formula	symmetry	case	functional	remark	largest spin moment on one atom [μB]	lab value
FePO4	Cmcm	-2% biaxial strain in the (001) plane	PBEsol	-	3.868	FePO4 (Pnma): ordered moment = 4.15 μB (for Fe, at 2 K, by neutron diffraction, on a powder)
ordered EuGa0.5Al1.5	No. 166	biaxially strained by -1.5% in the (0001) plane	PBE	-	6.706	-
SnNiBr4	-	sheet	PBEsol	doubtful	1.361	-
AlFeSrO4	No. 5	-	r²SCAN	-	3.890	-